Simulation summary

B2 BrCs
functional: PBE0
calculated smallest direct gap: 6.590 eV
experiment: band gap 7.3 eV

PbS4Si (P-4m2)
functional: PBE+D3(BJ)
bulk modulus: 30 GPa

NbSi4W (C2/m)
functional: DFT (PBE)
shortest distance from Si to its first shell of neighbours: 2.645 Å
longest distance from Si to its first shell of neighbours: 2.703 Å

hexagonal GeSb4Te7 (P-3m1), (0001) biaxial strain, ε = -2%
functional: rev-vdW-DF2
strain normal to the (0001) plane: 2.229 %

Br3Rb4Sb3 (Cm)
functional: DFT (PBEsol)
mean distance from the Rb site to its first shell of neighbours: 3.272 Å

MnFeCo2 (Cmm2)
functional: PET-OMat-S (machine-learned potential)
energy of formation: 0.06 eV/atom

VOS (Pmn21), on the lattice of TaOS
functional: DFT (PBEsol)
net moment: 0.33 μB/atom

Zn5S2Se2Te (I-4m2)
functional: DFT (PBE)
energy of formation: -0.67 eV/atom

Ge3N8Sn3 (R-3m), (0001) biaxial strain, ε∥ = +2.25%, ε⊥ = 0
functional: PBE+D3(BJ)
mean electron mass: 0.09 m_e

SnGeSi2O8 (Imm2), -2% biaxial strain in the (010) plane
functional: BLYP
mean electron mass: 0.36 m_e

B2 AlRu (Pm-3m), (111) biaxial strain, ε = +1.5%
functional: DFT (PBEsol)
density of states within about 0.2 eV of the Fermi level: 0.802 states/eV per atom
mean Fermi velocity: 5.514 10⁵ m/s
energy relative to the unstrained cell: 7.880 meV/atom
mean in-plane stress, positive in tension: 6.404 GPa

CCrNTi (Cm), (001) biaxial strain, ε = -1.2%
functional: DFT-LDA
net moment: 0.00 μB/atom

CdTe2Zn (P3m1), (0001) biaxial strain, ε∥ = +2%, ε⊥ = 0
functional: GLLB-SC
hole mass (harmonic mean over directions): 0.221 m_e

InBr3 (P-3m1), at 12 GPa
functional: AM05
density of states at the Fermi level: 0.220 states/eV per atom
mean Fermi velocity: 2.212 10⁵ m/s

InAlPAs (Pmm2), +1.5% biaxial strain in the (001) plane
functional: MACE-MPA-0 (machine-learned potential)
energy relative to the unstrained cell: 2.782 meV/atom
mean in-plane stress, positive in tension: 1.208 GPa

Ga2Th (I41/amd), (001) biaxial strain, ε = -0.8%
functional: r2SCAN meta-GGA
strain normal to the (001) plane: 0.629 %

MoS2, sheet, +1% uniaxial strain along a shortest lattice vector, other dimensions held
functional: DFT (PBE)
ionization energy: 5.89 eV

HfPtS4 (P2/m)
functional: HSE06@PBE
calculated band gap: 1.34 eV

CNa2O3 (C2/m), (001) biaxial strain, ε = +3%
functional: r2SCAN meta-GGA
longest distance from O to its first shell of neighbours: 1.292 Å
strain normal to the (001) plane: -2.513 %

C5Nb2Ta3 (C2/m), (010) biaxial strain, ε = +2.4%
functional: DFT (PBEsol)
density of states within about 0.2 eV of the Fermi level: 0.346 states/eV per atom
energy relative to the unstrained cell: 24.21 meV/atom
mean in-plane stress, positive in tension: 15.05 GPa

Ge4SSe3 (Pmm2)
functional: PET-OMAD-S (machine-learned potential)
remark: doubtful: it includes the strain energy of another functional's geometry
energy of formation: -0.21 eV/atom

AlGaP2 (P-4m2), -0.75% uniaxial strain parallel to [110]
functional: PET-OMAD-S (machine-learned potential)
volume: 20.2 Å³/atom

perite (BiClO2Pb), (100) biaxial strain, ε∥ = -3%, ε⊥ = 0
functional: DFT (PBE)
energy relative to the unstrained cell: 14.17 meV/atom
mean in-plane stress, positive in tension: -3.942 GPa

Ga2NiS4 (C2/m), +1% uniaxial strain parallel to [010]
functional: rev-vdW-DF2
longest distance from S to its first shell of neighbours: 2.400 Å
mean transverse strain: -0.241 %